Simulation summary

B11 TiCu, biaxially strained by +3% in the (110) plane, cell otherwise fixed
functional: r2SCAN
average nearest-neighbour interatomic distance: 2.601 Å
min. Cu–1NN distance: 2.554 Å
first-shell Cu bond distance (max.): 2.793 Å

ordered InSbSe0.5S0.5Te2 (space group P2/m)
functional: r2SCAN+D3(BJ)
average of the 6 shortest interatomic distances from the In site: 2.923 Å

GaAlSb2 (space group P3m1), +1% uniaxial strain along [0001]
functional: HSE06
mean transverse strain ε_trans: -0.167 %

Zr2CuSb3 (space group P-4m2)
functional: r2SCAN-L
remark: doubtful: it includes the strain energy of another functional's geometry
formation energy per atom: -0.49 eV atom⁻¹

Ga4Al3P4As3 (space group R3m)
functional: LDA
hole effective mass m_h* harmonically averaged over directions: 0.221 m_e

LaCu2Si3 (space group P6/mmm)
functional: SG4
volume per atom: 15.7 Å3/atom

ordered Hf0.5Ti0.5Se1.5S0.5 (space group C2)
functional: LDA
remark: doubtful: it includes the strain energy of another functional's geometry
HfTiS4–HfTiSe4 mixing energy (C2/c endmembers as reference): 4.802 meV atom⁻¹

MgLa2FeO6 (space group R-3)
functional: PBEsol
bulk modulus: 169 GPa

MoPt2-type WPt2, (001)-plane biaxial strain: +3%
functional: HSE06
volume per atom: 15.7 Å3/atom

VNi (space group P4/mmm)
functional: TM
formation energy per atom: -0.18 eV atom⁻¹

TiSiO4 (space group I-4), +1% biaxial strain in the (001) plane
functional: PBEsol
out-of-plane strain ε_⊥ for the (001) orientation: -1.506 %

LiBiTi2O6 (space group P4mm)
functional: PBEsol
lowest ω_opt(Γ) (< 0 if imaginary): 54.94 cm-1
orientationally averaged electronic relative permittivity ε_r,∞: 5.348
polarization-averaged long-wavelength refractive index: 2.313
refractive index difference n_e − n_o: -0.054

CsRbLi2Te2 (space group P4mm)
functional: PBEsol
volume per atom: 32.8 Å3/atom

HfW2O8 (space group P-3m1), (0001)-plane biaxial strain: -0.8%
functional: LDA+SOC
calculated band gap: 3.45 eV

CaY3Pt4Cd2 (space group C2)
functional: PET-OMAD-S (machine-learned potential)
G_VRH: 33.68 GPa
VRH Young's modulus: 90.91 GPa
highest Γ-point phonon frequency of the simulation cell: 227.6 cm-1
Ca2Pt2Cd–Y2Pt2Cd mixing energy (Immm endmembers as reference): -0.559 meV atom⁻¹
VRH Poisson's ratio: 0.350
longitudinal wave velocity of the polycrystalline aggregate: 3.768 km/s

Cu3O (space group P-31m)
functional: r2SCAN
ρ_calc: 8.008 g/cc
average nearest-neighbour interatomic distance: 2.057 Å
a: 4.730 Å
c lattice constant: 4.424 Å
average of the 2 shortest interatomic distances from the Cu site: 2.057 Å

ordered Cs0.5K0.5TlO (space group Cm)
functional: MACE-MPA-0 (machine-learned potential)
formation energy per atom: -1.03 eV atom⁻¹

NaLi2WO3F3 (space group R3)
functional: PBEsol
elastic constant C33: 96.56 GPa
elastic constant C44: 26.80 GPa
highest Γ-point phonon frequency of the simulation cell: 916.9 cm-1
Na3WO3F3–Li3WO3F3 mixing energy (R3 endmembers as reference): -1.183 meV atom⁻¹
VRH Poisson's ratio: 0.260
longitudinal wave velocity of the polycrystalline aggregate: 4.453 km/s

ordered Li0.5Na0.5GaS2 (space group I-4)
functional: WC
hole effective mass m_h* harmonically averaged over directions: 0.671 m_e
highest Γ-point phonon frequency of the simulation cell: 360.9 cm-1

MgCdSe2 (space group P-4m2), on the lattice of MgCdS2
functional: r2SCAN
orientationally averaged electronic relative permittivity ε_r,∞: 5.201
polarization-averaged long-wavelength refractive index: 2.281
refractive index difference n_e − n_o: -0.014

In2ZrF6 (space group P-3m1), -3.6% biaxial strain in the (0001) plane, other dimensions held
functional: rVV10
remark: without LO-TO splitting
top zone-centre optical mode: 555 cm-1

ordered Hf0.5Zr0.5O2 (space group Cmmm), at a pressure of 12 GPa
functional: PBEsol
remark: without LO-TO splitting
top zone-centre optical mode: 844 cm-1

YCu4Zn2 (space group I4/mmm), (001)-plane biaxial strain: +2.25%
functional: LDA
density of states N(E) averaged over approximately E_F ± 0.2 eV: 0.448 states/eV per atom
E_strain: 11.68 meV atom⁻¹
average in-plane normal stress (+ tensile, − compressive): 5.875 GPa

Na2CaO2 (space group P-3m1)
functional: PBEsol
lowest ω_opt(Γ) (< 0 if imaginary): 168.2 cm-1
orientationally averaged electronic relative permittivity ε_r,∞: 3.422
orientation-averaged phonon thermal conductivity at 300 K: 5.534 W m-1 K-1
lattice thermal conductivity perpendicular to the c axis at 300 K: 5.842 W m-1 K-1
c-axis phonon thermal conductivity κ_ph at T = 300 K: 4.917 W m-1 K-1
average lattice thermal conductivity of the isotopically pure crystal at 300 K: 5.547 W m-1 K-1

CsPbBr3 (space group R-3c), (0001)-plane biaxial strain: +3%
functional: HSE06
out-of-plane strain ε_⊥ for the (0001) orientation: -3.718 %

HfNb5Pd2 (space group Immm), +2% biaxial strain in the (100) plane
functional: r2SCAN+SOC
density of states N(E) averaged over approximately E_F ± 0.2 eV: 1.047 states/eV per atom
E_strain: 4.839 meV atom⁻¹
average in-plane normal stress (+ tensile, − compressive): 2.355 GPa

ordered AuGaTe1.5Se0.5 (space group C2)
functional: SevenNet-l3i5 (machine-learned potential)
volume per atom: 30.1 Å3/atom

beta-Ga2O3 (space group C2/m), +1% uniaxial strain along [010]
functional: GW (G₀W₀@r2SCAN)
calculated band gap: 4.51 eV
lab value: unstrained Ga2O3 (monoclinic, C2/m): band gap 4.9 eV

ScPd6Sb (space group P4/mmm)
functional: PBEsol
density of states N(E) averaged over approximately E_F ± 0.2 eV: 0.311 states/eV per atom
G_VRH: 67.63 GPa
VRH Young's modulus: 179.7 GPa
elastic constant C11: 283.9 GPa
elastic constant C12: 102.5 GPa
elastic constant C13: 139.3 GPa

LiAgAl2Te4 (space group I-4)
functional: PBEsol
elastic constant C13: 32.80 GPa
elastic constant C33: 50.41 GPa
elastic constant C44: 20.31 GPa
VRH Poisson's ratio: 0.329
longitudinal wave velocity of the polycrystalline aggregate: 3.499 km/s
transverse sound velocity v_t of the polycrystalline aggregate: 1.768 km/s

orthorhombic ZnGeN2, ε_[100] = -2%, uniaxial
functional: HSE06
calculated band gap: 3.23 eV
lab value: unstrained ZnGeN2 (Pna21): band gap 3.2 eV (powder, diffuse reflectance at room temperature)

CsBeCl3 (space group Cmc21)
functional: PBEsol+D3(BJ)
remark: doubtful: it includes the strain energy of another functional's geometry
formation energy per atom: -1.86 eV atom⁻¹